formula  symmetry  system  functional  result  lab value
quartz (SiO2)  P3_121  -  MACE-MPA-0 (machine-learned potential)  volume per atom 13.4 Å^3/atom  volume 12.58 Å³/atom (diffraction)
Zr3MoN4  P-6m2  -  DFT-PBE  lowest zone-center optical phonon frequency (negative if imaginary) 29.73 cm⁻¹  -
ordered GaTe0.5Se0.5  P6_3mc  -  r2SCAN+D3(BJ)  directional harmonic mean hole mass ⟨1/m_h*⟩⁻¹ 0.206 m₀  -
HfMoO5(100)  Pmn2_1  t_film = 7.7 Å  DFT-PBEsol  E_surf 0.30 J m-2  -